DFT results

HSE06 predicts that Cr incorporated on the Mo sublattice in WMoS$_4$ (P-6m2) (+3% (0001) epitaxial strain, dopant fraction 1/4) (remark: doubtful) has a theoretical largest gap near E$_F$ of 0.603 eV and a theoretical energy separation between the highest filled and lowest empty states of 0.603 eV. Experimentally, undoped WMoS4 (alloy, P63/mmc) has a band gap of 1.4 eV (photoluminescence at ambient conditions).
PBEsol gives a (010) slab of Nb$_2$AsP (Imm2) (8.5 Å thick) a DOS within ~0.2 eV of E$_F$ of 0.718 states/eV per atom.
PBEsol gives a neutral Mg vacancy defect (6-fold site) in Li$_2$Mg$_3$As$_2$Se (P4/mmm) (32-atom supercell, referenced to the pure elements) a defect formation energy of 2.62 eV.
EAM (force field) predicts that a (010) slab of CuAl$_3$ (C2/m) (5.6 Å thick) has a surface energy γ of 1.24 J/m2.
PBE+D3(BJ) gives a (111) slab of bcc indium (5.5 Å thick) (remark: doubtful) a DOS within ~0.2 eV of E$_F$ of 0.579 states/eV per atom.
HSE06@PBE gives a (010) slab of Te$_2$GeO$_6$ (P2$_1$/c) (6.9 Å thick) a theoretical E$_{gap}$ of 3.73 eV.
AM05 gives CoNiAlAs (Pmc21) a DOS within ~0.2 eV of E$_F$ of 0.319 states/eV per atom.
AM05 predicts that Si substituting for Ga in CuPt-ordered InGaAs2 (R3m) (1 in 7) (remark: doubtful: it includes the strain energy of another functional's geometry) has a substitution energy of 1.25 eV.
r2SCAN predicts that a (11-20) slab of BaNa$_2$S$_2$ (P-3m1) (6.8 Å thick) has a surface energy γ of 0.60 J/m2.
revPBE predicts that TiGeO4 (Cmmm) (remark: doubtful: it includes the strain energy of another functional's geometry) has an enthalpy of formation of -2.12 eV/atom.
B3LYP predicts that Sb incorporated on the Cd sublattice in cadmium sulfide (CdS) (P-3m1) (1/18 substitution) has a theoretical largest gap near E$_F$ of 0.855 eV, a theoretical energy separation between the highest filled and lowest empty states of 0.000 eV, a net spin magnetic moment per cell of 0.999 μB and a maximum local spin moment of 0.061 μB. As measured, undoped CdS (P63mc) has a band gap of 2.45 eV (298 K).
MACE-MPA-0 (machine-learned potential) predicts that VNiSi (F-43m) has a bulk modulus B of 168 GPa.
r2SCAN gives a neutral P vacancy (site 3 of 5) in InGa3AlP5 (R3m) (40-atom cell) a maximum local spin moment of 0.064 μB.
PBE gives Al incorporated on the Sn sublattice in SnGe$_7$ (I-42m) (1/4 substitution) a cell length a of 5.847 angstrom, a c of 11.73 angstrom, a mean dopant–neighbour distance over the 4 closest atoms of 2.510 angstrom and a ΔV/V (per-atom volumes) of -1.210 %.
r2SCAN predicts that a neutral F vacancy defect in aluminum fluoride (AlF$_3$) (Pm-3m) (Al-rich case, periodic cell with 32 atoms) has a defect formation energy of 2.14 eV.
WC predicts that a (001) slab of iridium oxide (IrO$_2$) (P4$_2$/mnm) (7.9 Å thick) has a theoretical E$_{gap}$ of 0.00 eV. When bulk IrO2 (rutile, P42/mnm) is measured, the band gap is 0 eV (metallic, no gap).
PBE+D3 gives the (10-10) surface of wurtzite ZnO (P63mc) (8.4 Å film) an electron affinity χ of 4.68 eV. As measured, it has an electron affinity of 4.6 eV (single crystal, (10-10) face, sputtered and annealed, extrapolated to time zero after annealing, ARUPS).
r2SCAN gives a neutral Pd vacancy defect (site 1 of 2) in D022 NbPd$_3$ (supercell size: 36 atoms) a DOS within ~0.4 eV of E$_F$ of 0.473 states/eV per atom.
LDA gives a (001) slab of C49 zirconium disilicide (3.7 Å thick) (remark: doubtful: it includes the strain energy of another functional's geometry) a surface energy γ of 1.84 J/m2.
LDA gives the (100) surface of ZrO2 (P42/nmc) (3.6 Å film) an E$_{vac}$ − E$_{VBM}$ of 6.36 eV.
revPBE gives a (010) slab of PtPdGeSi (Pmc2$_1$) (6.1 Å thick) a vacuum work function of 4.00 eV.
r2SCAN gives a thin film exposing the (100) face of NbAsP (approximately 8 Å thick, indexed in the ordered unit cell, with Ge on the outermost As sites) a vacuum work function of 3.93 eV.
WC gives a (010) slab of Sb$_4$SeTe$_5$ (C2/m) (8.5 Å thick) an E$_{vac}$ − E$_{VBM}$ of 4.77 eV.
PBE predicts that Co$_2$PtNi$_2$ (R3m) (remark: doubtful: it includes the strain energy of another functional's geometry) has an enthalpy of formation of 0.05 eV/atom.
PET-MAD-S 1.6 (machine-learned potential) predicts that Ti$_3$PtSi$_4$ (Pm) has a G$_{VRH}$ of 34.19 GPa and a polycrystalline Young's modulus (Hill) of 93.91 GPa.
RPBE gives a freestanding sheet of niobium diselenide (NbSe$_2$) (P6$_3$/mmc) (1-layer) a DOS within ~0.2 eV of E$_F$ of 0.871 states/eV per atom.
LDA gives a (11-20) slab of In$_3$AsSb$_2$ (P3m1) (6.8 Å thick) a theoretical min. direct gap of 0.550 eV.
PET-OMAD-S (machine-learned potential) predicts that the (110) surface of RhPtAl2 (P4/mmm) (6.6 Å film) has a surface energy γ of 1.32 J/m2.
PBEsol predicts that a neutral O vacancy defect (site 6 of 8) in CaCdBi$_4$O$_{12}$ (Pm) (supercell size: 36 atoms) has a mean outward NN displacement Δr around the defect of 0.081 angstrom and a maximum host-atom displacement Δr$_{max}$ of 0.490 angstrom.
vdW-DF-cx predicts that As incorporated on the Te sublattice (site 2 of 4) in molybdenum ditelluride (MoTe$_2$) (P2$_1$/m) (x_As = 6.25%) has a DOS within ~0.4 eV of E$_F$ of 0.357 states/eV per atom.
PBEsol gives a (010) slab of ZrSiN$_2$F$_2$ (Fdd2) (9.8 Å thick) an electron affinity χ of 3.32 eV.
r2SCAN gives B11 TiAg (P4/nmm) a DOS within ~0.4 eV of E$_F$ of 0.502 states/eV per atom.